Calculated properties

formula	space group	system	measured	functional	remark	IP [eV]
ZnBeSe2	Pna21	(010) surface, ending in Se over ZnBe, pattern: 2 of 2 that end so, from the bulk band edges	-	HSE06 hybrid DFT	-	6.30
Hf3ZrO8	I-42m	(114) surface, ending in half a plane of O over half a plane of O and 2 Hf, from the bulk band edges	-	HSE06 hybrid DFT	-	9.05
GeTe2O6(010) surface	P21/c	O-terminated, with O, TeO and Ge beneath, from the bulk band edges	-	HSE06 hybrid DFT	-	9.02
CdZr4(PO4)6	R-3	(10-11) surface, ending in O over O, P, O, O and Zr, from the bulk band edges	-	r2SCAN meta-GGA	-	8.99
CsReO4	Pnma	(001) surface, ending in 2 O over Cs, from the bulk band edges	-	HSE06 hybrid DFT	-	8.21
CaY2ZrO6	R3	(11-20) surface, ending in O over 2 O, from the bulk band edges	-	HSE06 hybrid DFT	-	7.19
HfTi2Pt4Sb4	I-42m	(101) surface, ending in half a plane of Sb over Pt, from the bulk band edges	-	HSE06 hybrid DFT	-	4.98
Sb2Se3 (antimony selenide)	P21/m	(100) face, Se-terminated, with SbSe beneath, from the bulk band edges	Sb2Se3 (orthorhombic, Pbnm setting, Pnma): ionisation energy = 5.13 eV ((100) face, XPS valence band edge and secondary electron cut-off)	r2SCAN+rVV10	-	4.92
RhSr4O6(02-21) surface	R-3c	terminated by O (out of Sr2O2), with O and Sr2Rh beneath, from the bulk band edges	-	HSE06 hybrid DFT	-	5.21
Ba4InNbO8	Cmmm	(100) surface, ending in 2 O over Ba4InNbO4, from the bulk band edges	-	r2SCAN meta-GGA	-	5.32
C12H24INaO6(01-12) surface	R-3	terminated by 2 H (out of H3C), with H (out of H2C2O), C, C (out of HC), H and NaO2I beneath, from the bulk band edges	-	HSE06 hybrid DFT	-	5.27
DyTaO4	P2/c	(11-1) surface, ending in O over 2 O, from the bulk band edges	-	HSE06 hybrid DFT	4f levels left out	8.28
Zr2N2Se	P63/mmc	(10-10) surface, ending in half a plane of Se over ZrN, from the bulk band edges	-	r2SCAN meta-GGA	-	5.26
MnF5(011) surface	P21	F-terminated, with F and F beneath, from the bulk band edges	-	r2SCAN+rVV10	The electron affinity lies outside the usual range, so it may be wrong	9.62
PtCuSr3O6(001) surface	C2/c	Sr-terminated, with O beneath, from the bulk band edges	-	HSE06 hybrid DFT	-	4.44
niningerite (magnesium sulfide)	-	(210) face, terminated by a half layer of MgS, with MgS beneath, from the bulk band edges	-	r2SCAN meta-GGA	-	5.73
Ba3P3N7	P2/c	(001) surface, ending in Ba over PN, from the bulk band edges	-	r2SCAN meta-GGA	-	3.40
BaPtTeO6	P312	(0001) surface, ending in half a plane of Ba over 3 O, from the bulk band edges	-	HSE06 hybrid DFT	-	4.19
columbite-type nickel metavanadate(100) surface	Pbcn	O-terminated, with V beneath, from the bulk band edges	-	HSE06 hybrid DFT	-	8.45
NiZnP4O12(100) surface	C2/c	O-terminated, with O and O beneath, from the bulk band edges	-	HSE06 hybrid DFT	-	9.87
Al3InN4(10-1) surface	Cm	InAlN2-terminated, with N beneath, from the bulk band edges	-	HSE06 hybrid DFT	-	5.41
Sr2ZrTiO6	I4/m	(001) surface, ending in ZrTiO4 over Sr2O2, from the bulk band edges	-	HSE06 hybrid DFT	-	6.58
InSiSe3	C2/m	(001) surface, ending in Se over Si, from the bulk band edges	-	HSE06 hybrid DFT	-	5.57
LiLa4NiO8	Cmmm	(110) surface, ending in half a plane of Li over La, from the bulk band edges	-	r2SCAN+U	-	3.77
K2BeF4 (potassium tetrafluoroberyllate)	Pnma	(010) face, F-terminated, with K2BeF2 beneath, from the bulk band edges	-	HSE06 hybrid DFT	-	9.47
Tl6SCl4	P4/mnc	(101) surface, ending in Cl over Tl, from the bulk band edges	-	HSE06 hybrid DFT	-	5.04
NiCa4O6(01-12) surface	R-3c	terminated by a half layer of Ca, with O beneath, from the bulk band edges	-	r2SCAN+U	-	2.93
AlFe4VSi2(10-11) surface	R-3m	Al-terminated, with Fe beneath, from the bulk band edges	-	HSE06 hybrid DFT	-	3.82
Ca5Se4S	Immm	(001) surface, ending in half a plane of CaSe over CaS, from the bulk band edges	-	r2SCAN+rVV10	-	5.03
FeLaN2(10-10) surface	P3121	N-terminated, with La beneath, from the bulk band edges	-	r2SCAN meta-GGA	-	3.50
CrSrP2O7(001) surface	P21/c	O-terminated, with Sr beneath, from the bulk band edges	-	r2SCAN+U	-	4.58
MgHgSe2	R3m	(11-20) surface, ending in MgHgSe2 over MgHgSe2, from the bulk band edges	-	r2SCAN+rVV10	-	5.72